DFT results

When ordered LiAl<sub>0.5</sub>Ga<sub>0.5</sub>Te<sub>2</sub> (space group Pc, #7) is calculated with PET-OMat-S (machine-learned potential), the bulk modulus B<sub>0</sub> is 27 GPa.
We ran Stillinger-Weber (force field) on ordered Cd<sub>0.25</sub>Hg<sub>0.25</sub>Zn<sub>0.5</sub>S (space group Ama2, #40) and found that its speed of sound (shear waves, polycrystal) is 2.345 km/s and its elastic Debye temperature θ<sub>D</sub> is 278.2 K.
We ran mBJ on ordered Si<sub>0.5</sub>Ge<sub>0.5</sub>C (space group P3m1, #156) (P = 2 GPa) and found that its hole effective mass (harmonic mean over directions) is 0.621 m₀.
We ran DFT (PBEsol) on HfPd2In (space group P4/mmm) (+1.6% biaxial strain in the (001) plane) (remark: without LO-TO splitting) and found that its ω<sub>max</sub>(Γ) is 169 cm-1.
When ZnPtHfMg (space group P4<sub>2</sub>/mmc, #131) (biaxial ε<sub>∥</sub> = +2.4%, (001) plane) is calculated with DFT (PBEsol), the density of states within about 0.2 eV of the Fermi energy is 0.439 states/eV per atom, the ΔE vs. the undeformed cell is 5.956 meV atom⁻¹ and the mean in-plane stress σ<sub>∥</sub> (positive = tensile) is 1.999 GPa.
We ran DFT (PBEsol) on Nb3Au5 (space group P4/mmm) and found that its density of states within about 0.2 eV of the Fermi energy is 0.838 states/eV per atom.
When MnAg3 (space group Pm-3m) is calculated with SevenNet-l3i5 (machine-learned potential) (remark: not the ground state), the mean atomic volume is 17.3 Å^3/atom.
We ran r2SCAN meta-GGA on Ta3HfO8 (space group I4/mmm) and found that its density of states within about 0.4 eV of the Fermi energy is 0.927 states/eV per atom.
We ran r2SCAN meta-GGA on Sn<sub>2</sub>Ca<sub>3</sub>GeF<sub>18</sub> (space group R32, #155) and found that its median optical excitation energy is 14.23 eV.
When FeB<sub>4</sub> (space group Pnnm, #58) is calculated with r2SCAN meta-GGA, the d<sub>max</sub> from Fe to its first coordination shell is 2.241 angstrom.
We ran AM05 on MnRh<sub>3</sub>As<sub>4</sub> (space group Pm, #6) and found that its ΔH<sub>f</sub> is -0.39 eV per atom.
When Ti4InN3 (space group P63/mmc) is calculated with MACE-MPA-0 (machine-learned potential), the bulk modulus B<sub>0</sub> is 196 GPa.
We ran r2SCAN+rVV10 on AlBNSb (space group P3m1, #156) and found that its density of states within about 0.4 eV of the Fermi energy is 0.226 states/eV per atom.
We ran DFT-LDA on defect chalcopyrite Al<sub>2</sub>CdTe<sub>4</sub> and found that its hole effective mass (harmonic mean over directions) is 0.285 m₀.
We ran DFT-LDA on A15 Nb<sub>3</sub>Si (space group Pm-3n, #223) (under uniaxial strain of +0.8% in the [001] direction) and found that its density of states within about 0.2 eV of the Fermi energy is 1.350 states/eV per atom.
We ran PBEsol+SOC on Au<sub>2</sub>U (space group P6/mmm, #191) (remark: not the ground state) and found that its density of states within about 0.2 eV of the Fermi energy is 1.802 states/eV per atom, its highest spin magnetic moment among all atomic sites is 1.899 μB and its largest magnitude of the atomic orbital moment μ<sub>L</sub> is 1.292 μB. Experiment gives it an ordered moment of 1 μB (for U, 2 K, magnetometry and neutron diffraction).